Simulation summary

With LDA, we obtain for Ge_P (next to 4 Al) in GaAl₄P₅ (#82) (site fraction 1/15) a ΔE_sub of 2.46 eV.
Calculations on a neutral Mo-on-Nb antisite in NbMo2S3Se3 (P3m1) (36-atom cell) with PBE+D3(BJ) yield an average outward displacement of the defect's nearest neighbors of -0.034 Å and a maximum host-atom displacement Δr_max of 0.042 Å.
Calculations on a neutral Ni vacancy in RuNiGe4 (R-3m) (24-atom cell) with revPBE yield a N(E) within ~0.4 eV of E_F of 0.528 states/eV per atom.
With PBE, we obtain for neutral V_O (next to 3 Ga and 1 Mg) in inverse spinel MgGa₂O₄ (#74) (28-atom supercell, referenced to the pure elements) a defect formation enthalpy ΔH_f of 4.70 eV.
Calculations on the (100) CrFe₄ surface (#12) (11.4 Å thick layer) with PET-OMat-S (machine-learned potential) yield a surface energy σ of 2.76 J/m².
Calculations on TaVO₅ (#11) with PET-OMAD-S (machine-learned potential) yield an average volume per atom of 12.8 Å^3/atom. Experimentally, TaVO5 (Pnma) has a volume of 16.19 Å³/atom (diffraction).
With MACE-MPA-0 (machine-learned potential), we obtain for TiMoN (#74) a compression modulus of 224 GPa.
Calculations on a sheet of Ga2SeTe with MACE-MPA-0+D3(BJ) (machine-learned potential) yield a highest Gamma-point phonon wavenumber of the calculated cell of 270.2 cm^-1.
With PBE, we obtain for a neutral O vacancy (next to 3 Hf) in HfSnO4 (Pmn21) (24-atom cell) an average outward displacement of the defect's nearest neighbors of 0.017 Å and a maximum host-atom displacement Δr_max of 0.073 Å.
With r²SCAN, we obtain for the (010) PtPdGe₂ surface (#26) (6.2 Å thick layer) (remark: doubtful: it includes the strain energy of another functional's geometry) a surface energy σ of 1.68 J/m².
With PBEsol, we obtain for the (100) surface of BaAl4 (I4/mmm) (13.6 Å film) a surface energy σ of 0.88 J/m².
Calculations on a neutral Mg vacancy in MgGeN2 (P3m1) (36-atom cell, from the pure elements) with PBEsol yield a defect formation enthalpy ΔH_f of 6.23 eV.
With PBEsol, we obtain for MgCd3F8 (Pm-3m) a mass per unit volume of 5.757 g/cc, an average nearest-neighbor distance ⟨d_NN⟩ of 2.231 Å, a cell length a of 5.291 Å, an average bond length from Cd to its 8 closest atoms of 2.323 Å and an average bond length from Mg to its 8 closest atoms of 2.200 Å.
Calculations on P_S (site 2 of 3) in Sb₂STe₂ (#156) (site fraction 1/9) with PBEsol+D3 (remark: doubtful: it includes the strain energy of another functional's geometry) yield a ΔE_sub of 1.05 eV.
Calculations on Te_I (3-fold site) in SrI₂ (#62) (site fraction 1/16) with PBE yield a cell length a of 12.57 Å, a cell length b of 5.030 Å, a c of 8.550 Å, a doped-site bond distance d_avg, averaged over the 3 nearest neighbours of 3.315 Å and a ΔV/V (per-atom volumes) of 0.340 %.
With TPSS, we obtain for MgZnO2 (P4/mmm) (remark: doubtful: it includes the strain energy of another functional's geometry) a ΔH_mix relative to MgO (Fm3̄m) and ZnO (Fm3̄m) of -6.598 meV per atom.
Calculations on a (100) film of HfTiGeSi3 (about 9 Å thick (on the ordered crystal's own axes), with Pd for the outermost Ge) with r²SCAN yield a N(E) within ~0.2 eV of E_F of 0.491 states/eV per atom.
Calculations on neutral V_C (site 4 of 6) in SnSiC₂ (#156) (36-atom supercell, referenced to the pure elements) with r²SCAN (remark: doubtful: it includes the strain energy of another functional's geometry) yield a defect formation enthalpy ΔH_f of 0.26 eV.
Calculations on Ni substituting for Zn (site 1 of 2) in MgCdZn2O4 (P3m1) (1 in 8) with AM05 yield a total spin moment m_s of the cell of 2.062 μ_B and a maximum atom-resolved spin moment of 1.575 μ_B.
Calculations on a sheet of BiSbTe3 (C2/m) (1 layer) with PBE+D3(BJ) yield an electron affinity (EA) of 4.24 eV.
Calculations on neutral V_C (site 1 of 3) in LiB₂C₄ (#38) (28-atom host supercell) with PBEsol yield a N(E) within ~0.4 eV of E_F of 0.092 states/eV per atom.
Calculations on Br_S in WMoS₂Te₂ (#187) (ε_biaxial = -1.6%, strain plane (0001) in the ordered-cell basis, doping level 1/8) with LDA yield a calculated HOMO-LUMO gap of 0.000 eV.
With MACE-MPA-0 (machine-learned potential), we obtain for the (110) MoGeSi surface (#107) (7.0 Å thick layer) a surface energy σ of 1.59 J/m².
Calculations on a neutral O vacancy (site 1 of 4) in monoclinic AlNbO4 (C2/m) (36-atom cell) with HSE06@PBE yield a calculated max. energy gap near E_F of 3.389 eV and a calculated HOMO-LUMO gap of 2.242 eV.